r2SCAN run on La₂O₉Si₃ (#176) finished: ε∞ = 2.98, lattice contribution to the static dielectric constant = 6.15, refractive index = 1.73, linear birefringence = 0.010, normal-incidence reflectivity from ε∞ = 0.071, electronic polarizability αe = 19.2 Å³ per formula unit
r2SCAN and r2SCAN+rVV10 run on leiteite As₂O₄Zn finished: ε∞ = 3.83, lattice contribution to the static dielectric constant = 4.06, refractive index = 1.96, linear birefringence = 0.115, normal-incidence reflectivity from ε∞ = 0.105, electronic polarizability αe = 11.4 Å³ per formula unit [experiment: refractive index 1.98 (leiteite, single crystal, at 589 nm, greatest principal value)]
r2SCAN run on CaHfO₁₂S₃ (#161) finished: ε∞ = 2.42, lattice contribution to the static dielectric constant = 4.20, refractive index = 1.56, linear birefringence = 0.005, normal-incidence reflectivity from ε∞ = 0.047, electronic polarizability αe = 20.9 Å³ per formula unit
r2SCAN and r2SCAN+rVV10 run on AgC₅O₃NH₄S (#5) finished: ε∞ = 3.20, refractive index = 1.79, linear birefringence = 0.287, normal-incidence reflectivity from ε∞ = 0.080, electronic polarizability αe = 15.8 Å³ per formula unit, highest polar longitudinal optical phonon frequency = 3214 1/cm
r2SCAN+U+rVV10 and HSE06 run on C₄H₆NiO₆ (#14) finished: ε∞ = 2.61, lattice contribution to the static dielectric constant = 1.39, refractive index = 1.61, linear birefringence = 0.078, normal-incidence reflectivity from ε∞ = 0.055, electronic polarizability αe = 12.1 Å³ per formula unit
HSE06 run on CoF₆Fe (#2) finished: ε∞ = 2.78, refractive index = 1.67, linear birefringence = 0.042, normal-incidence reflectivity from ε∞ = 0.063, electronic polarizability αe = 8.80 Å³ per formula unit
r2SCAN+U and HSE06 run on B₂FeO₄ (#2) finished: ε∞ = 3.36, lattice contribution to the static dielectric constant = 5.70, refractive index = 1.83, linear birefringence = 0.050, normal-incidence reflectivity from ε∞ = 0.086, electronic polarizability αe = 5.96 Å³ per formula unit
HSE06 run on Na3TlO2 (Pnma) finished: ε∞ = 4.26, refractive index = 2.07, linear birefringence = 0.055, normal-incidence reflectivity from ε∞ = 0.121, electronic polarizability αe = 12.7 Å³ per formula unit
r2SCAN and r2SCAN+rVV10 run on BeF₄Pb (#62) (remark: has imaginary modes) finished: ε∞ = 2.58, refractive index = 1.61, linear birefringence = 0.016, normal-incidence reflectivity from ε∞ = 0.054, electronic polarizability αe = 6.72 Å³ per formula unit, highest polar longitudinal optical phonon frequency = 965 1/cm [experiment: BeF4Pb (phase not stated): refractive index 1.62 (at 589 nm, greatest principal value)]
HSE06 run on GeHf₂O₈Zr (#121) finished: ε∞ = 4.35, refractive index = 2.09, linear birefringence = 0.062, normal-incidence reflectivity from ε∞ = 0.124, electronic polarizability αe = 16.4 Å³ per formula unit
HSE06 run on AgBaBiSe₃ (#11) finished: ε∞ = 8.38, refractive index = 2.90, linear birefringence = 0.444, normal-incidence reflectivity from ε∞ = 0.237, electronic polarizability αe = 29.1 Å³ per formula unit
HSE06 run on orthorhombic LaO₃Sc finished: ε∞ = 4.30, refractive index = 2.07, linear birefringence = 0.038, normal-incidence reflectivity from ε∞ = 0.122, electronic polarizability αe = 8.33 Å³ per formula unit [experiment: LaO3Sc (Pnma): refractive index 2.11 (film, ellipsometry at 400 nm)]
r2SCAN run on MgAlO(AsO4) (C2/c) (remark: has imaginary modes) finished: ε∞ = 2.99, refractive index = 1.73, linear birefringence = 0.045, normal-incidence reflectivity from ε∞ = 0.072, electronic polarizability αe = 8.54 Å³ per formula unit, highest polar longitudinal optical phonon frequency = 959 1/cm
r2SCAN and r2SCAN+rVV10 run on Ba₂BiOSbSr₂ (#107) finished: ε∞ = 8.04, lattice contribution to the static dielectric constant = 14.5, refractive index = 2.84, linear birefringence = 0.221, normal-incidence reflectivity from ε∞ = 0.229, electronic polarizability αe = 38.9 Å³ per formula unit
r2SCAN and HSE06 run on Sr2PtN2 (I4/mmm) finished: ε∞ = 7.20, lattice contribution to the static dielectric constant = 9.79, refractive index = 2.68, linear birefringence = 0.798, normal-incidence reflectivity from ε∞ = 0.209, electronic polarizability αe = 15.3 Å³ per formula unit
r2SCAN and r2SCAN+rVV10 run on Cd₄MgSe₅ (#160) finished: ε∞ = 5.95, lattice contribution to the static dielectric constant = 3.10, refractive index = 2.44, linear birefringence = 0.023, normal-incidence reflectivity from ε∞ = 0.175, electronic polarizability αe = 41.5 Å³ per formula unit